formula  space group  system  method  result  experiment
Ir7Sn  Fm-3m  -  SG4  enthalpy of formation 0.0 eV atom⁻¹  -
Ce2Pt4ZnSn3  P-4m2  (110) in-plane biaxial strain of -1.5%  SOGGA11  DOS within ~0.2 eV of EF 1.940 states/eV per atom; spin polarization ratio near the Fermi energy 61.17 %; largest on-site spin moment 0.674 μB  -
tetragonal YC2  I4/mmm  +3.6% [100]/[001] shear strain  DFT-PBEsol  DOS within ~0.2 eV of EF 0.250 states/eV per atom; Fermi velocity averaged over the Fermi surface 9.425 10⁵ m/s; strain energy Es 0.471 meV per atom; shear stress τ 0.256 GPa  -
YNi2  Fd-3m  -  DFT-PBEsol  cell volume per atom 15 Å³/atom  volume = 15.04 Å³/atom (diffraction)
TlAs2  P6/mmm  -  MACE-MPA-0 (machine-learned potential)  lowest optical phonon frequency at Γ (imaginary shown as negative) -83.07 cm⁻¹  -
Sr2GeO4  P21/c  -  DFT-r2SCAN  cell volume per atom 15 Å³/atom  -
Al7N2P2As3  Cm  -  DFT-PBEsol  cell volume per atom 18 Å³/atom  -
C5FeSe5  C2/c  -  r2SCAN+rVV10  cell volume per atom 25 Å³/atom  -
Co4NiVS8  R3m  -  DFT-HSE06  largest on-site spin moment 2.241 μB  -
SrCu2BiF8  P-1  in the SrAg2BiF8 lattice  DFT-PBEsol  largest on-site spin moment 0.414 μB  -
HgInN3O6  R3  -  SG4  conduction-band effective mass 0.39 m_e  -
KTi2F7  Cmmm  -  DFT-PBEsol  net magnetization 0.2 μB per atom  -